DFT results

## Sb2Se3 (Pnma), neutral v_Se center (3-fold site), simulation box of 40 atoms
PBE+D3(BJ) results
avg. 1NN radial relaxation around the defect (+ outward, − inward): -0.226 Å
largest atomic shift in the host crystal: 0.638 Å

## SiGe3 (P3m1)
PBE results
V/N: 23.0 Å³ per atom

## Sn3PtSe7S (Cm)
PBEsol results
mean nearest-neighbour (NN) distance of sulfur for a coordination number of 3: 2.522 Å
mean nearest-neighbour (NN) distance of selenium for a coordination number of 3: 2.662 Å

## ordered Al0.75In0.25P0.5Sb0.5 (Cm)
PBEsol results
hole effective mass mh* harmonically averaged over directions: 0.180 m₀

## Mn2FeSn (Ama2)
PBE results
heat of formation: 0.09 eV/atom

## Pt3PdSi4 (Pm), under +1.5% of biaxial strain in the (010) plane (on the ordered crystal's own axes)
LDA results
D(E) averaged from about 0.4 eV below to about 0.4 eV above EF: 0.255 states/eV per atom

## BiKMg (P4/nmm)
PBEsol results
calculated Eg: 0.46 eV
measured: band gap = 0.02 eV (single crystal, 5.2 K, scanning tunnelling spectroscopy)

## AlCoNbRu (P4mm), (110) facet, t_film = 8.7 Å
PBEsol results
calculated Eg: 0.00 eV

## ordered In1.5Al0.5O3 (R3)
B3LYP results
calculated Eg: 3.75 eV

## GeSi7 (R3), Sb substituting for Ge, 1 in 4
PBEsol results
substitution energy E_sub: 0.56 eV

## HfN3TiZr (Imm2), C_N center (site 1 of 3), x_C = 16.7%
AM05 results
D(E) averaged from about 0.4 eV below to about 0.4 eV above EF: 0.331 states/eV per atom

## ordered ZrBr1.5Cl2.5 (P1)
PBE+D3(BJ) results
V/N: 29.6 Å³ per atom

## Cu2ScZr (P4/mmm), (110) facet, t_film = 4.5 Å
PBEsol results
surface energy γ: 1.57 J m-2

## ordered Ga0.5Al0.5N (P3m1), (11-20) facet, t_film = 7.9 Å
HSE06@PBE results
electron affinity (EA): 3.30 eV

## GeLi2O3 (Cmc2_1), (100) facet, t_film = 9.6 Å
HSE06@PBE results
calculated Eg: 5.57 eV
measured: bulk GeLi2O3 (Cmc21): optical gap = 6.0 eV

## NbS4V (Cmmm), (100) facet, t_film = 16.4 Å
PBEsol results
electron work function: 5.29 eV

## AgCoCu3 (Imm2)
PBEsol results
net magnetic moment μ: 0.31 μB/atom

## c-Si, (111) facet, H-passivated thin film, t = 9.5 Å
PBE results
electron affinity (EA): 3.70 eV

## SnO (Pmn21), sheet, 1 layer
PBE0@PBE results
ionization energy: 6.37 eV
measured: SnO (P4/nmm): ionisation energy = 4.65 eV (film, p-type, measured in air, photoelectron spectroscopy in air)

## Al5GaN6 (P31m), (10-10) facet, t_film = 4.7 Å
PBEsol results
ionization energy: 5.46 eV

## Bi2Se2Te, neutral Se_Te center in a sheet, simulation box of 35 atoms
PBEsol results
ionization energy: 5.94 eV

## GeSc2Se2Te2 (Imm2)
PET-OMAD-S+D3(BJ) (machine-learned potential) results
V/N: 24.3 Å³ per atom

## Mo (Im-3m), (111) facet, t_film = 6.3 Å
r²SCAN results
D(E) averaged from about 0.2 eV below to about 0.2 eV above EF: 0.997 states/eV per atom

## BSbO4 (I-4), neutral B vacancy, 24-atom cell
PBEsol results
remark: doubtful: two programs disagree under PBEsol
calculated largest Eg near the Fermi energy: 1.180 eV

## CrMo3N4 (P-6m2), (11-20) facet, t_film = 5.6 Å
r²SCAN results
remark: doubtful
electron work function: 4.26 eV

## AlGaInSb3 (P3m1), (11-20) facet, t_film = 4.4 Å
PBE+D3 results
electron affinity (EA): 3.51 eV

## InGaAlP3 (P3m1), neutral Al interstitial, 24-atom cell
PBEsol results
largest atomic shift in the host crystal: 2.459 Å

## CuPt-ordered InGaAs2 (R3m), P substituting for As (next to 1 Ga and 3 In), 1 in 14
MACE-MPA-0 (machine-learned potential) results
substitution energy E_sub: -0.16 eV

## MoO3-II (P2_1/m), sheet, 2L
PBE0@PBE results
ionization energy: 9.96 eV
measured: MoO3 (Pnma): ionisation energy = 9.5 eV

## HfTa2C3 (Immm), (010) surface, 6.7 Å film
optB88-vdW results
D(E) averaged from about 0.2 eV below to about 0.2 eV above EF: 0.217 states/eV per atom

## SnPtS2Se2 (Pm), sheet, 2 layers
r2SCAN+rVV10 results
remark: doubtful
ionization energy: 5.48 eV

## ordered W0.5Mo0.5S2, sheet
r²SCAN results
electron affinity (EA): 4.26 eV